Computed values

With MACE-MPA-0 (machine-learned potential), we obtain for Pb2HfTaO6 in P4/mmm an elastic tensor component C44 of 47.17 GPa. With PET-OMat-S (machine-learned potential), we obtain for RhNiAl2 in P4/mmm (-1.2% biaxial strain in the (001) plane) an E(ε) − E(0) of 1.663 meV/atom and a mean in-plane stress σ∥ (positive = tensile) of -1.768 GPa. With PET-OMat-S+D3(BJ) (machine-learned potential), we obtain for ordered ZnSe0.2Te0.8 in No. 44 (+2.25% equibiaxial strain in (001)) a cell volume per atom of 27.5 Å³ per atom. With PET-OMat-S (machine-learned potential), we obtain for Na2HgO2 in No. 139 ([100], [001] shear strain component = +2.4%) an E(ε) − E(0) of 0.404 meV/atom and a shear stress of 0.337 GPa. With HSE03, we obtain for a sheet of VSnS4 (remark: doubtful: the run may have ended in a false, metastable or unconverged electronic or spin state) a maximum local spin moment of 1.257 μ_B. Calculations on MgZn6O7 in No. 160 (+1% equibiaxial strain in (0001)) with PBEsol+D3(BJ) yield a me* of 0.17 m0. With Stillinger-Weber (force field), we obtain for a 2D sheet of ordered WSe0.5Te1.5 (uniaxially strained in-plane by +1.5%, normal to a shortest lattice vector) an E(ε) − E(0) of 2.262 meV/atom and an in-plane uniaxial stress (+ tensile, − compressive) of 1.361 N/m. Calculations on Cs2SnBr3I3 in No. 42 (+1.2% equibiaxial strain in (100)) with PBE yield an E(ε) − E(0) of 0.383 meV/atom and a mean in-plane stress σ∥ (positive = tensile) of 0.113 GPa. Calculations on B2NP in No. 156 with PBE+D3(BJ) yield a cell volume per atom of 10.5 Å³ per atom. With rev-vdW-DF2, we obtain for TaMoS2Se2 in No. 156 an average DOS within approximately ±0.2 eV of the Fermi level of 0.440 states/eV per atom. With PBE, we obtain for CaNi3Ge7 in No. 167 a cell volume per atom of 16.3 Å³ per atom. With PBE+D3(BJ), we obtain for NbSnS4 in No. 156 a volumetric mass density of 4.556 g/cc, a nearest-neighbor distance averaged over all atoms of 2.520 Å, an a-axis lattice constant of 3.502 Å, a c-axis lattice parameter of 11.66 Å and a Nb-site bond length averaged over the 6 nearest neighbours of 2.501 Å. Calculations on ordered Hf0.5Zr0.5O2 in No. 115 (uniaxial strain ∥ [110]: +1.6%) with HSE06@PBE yield a computed lowest direct band-gap energy E_dir of 6.217 eV. Calculations on monoclinic NaNiO2 with r2SCAN (remark: not the ground state) yield a cell volume per atom of 9.8 Å³ per atom. As measured, it has a volume of 9.98 Å³/atom (diffraction). With GLLB-SC, we obtain for BeHgZn2Te4 in No. 5 a computed VBM–CBM gap of 1.67 eV. With PBE+D3(BJ), we obtain for ScGaS3 in No. 156 (P = 1.5 GPa) an a-axis lattice constant of 3.663 Å, a c-axis lattice parameter of 8.728 Å, a volumetric mass density of 3.453 g/cc, a nearest-neighbor distance averaged over all atoms of 2.342 Å, a distance from sulfur to the furthest atom in its first coordination sphere of 2.475 Å and a volume strain εV of -3.127 %. With LDA, we obtain for CaCdMn2Bi4 in No. 25 a net magnetic moment μ of 0.02 μB per atom. Calculations on CsKHfF6 in No. 156 with PBEsol yield a frequency of the lowest Γ-point optical mode (negative values denote imaginary frequencies) of -39.57 1/cm and a relative permittivity εr (electronic contribution, averaged over directions) of 2.227. With r2SCAN, we obtain for Ge2BiSb3S8 in No. 21 a cell volume per atom of 23.4 Å³ per atom. With PBE, we obtain for L12 FeCu3 in Pm-3m (remark: not the ground state) a ΔHf of 0.22 eV atom⁻¹. Calculations on NiCuAl2 in No. 187 with PBE yield a ρλ along the c-axis of 9.972 10⁻¹⁶ Ω m². Calculations on Ca3Hf3Cd2C2 in P-4m2 with PBEsol yield an average DOS within approximately ±0.2 eV of the Fermi level of 0.864 states/eV per atom. With PET-MAD-S 1.6 (machine-learned potential), we obtain for L12 Pt3Ga in No. 221 a bulk elastic modulus of 214 GPa. Calculations on C54 TiSi2 in No. 70 (-2.4% equibiaxial strain in (010)) with r2SCAN yield a Fermi-level density of states of 0.342 states/eV per atom.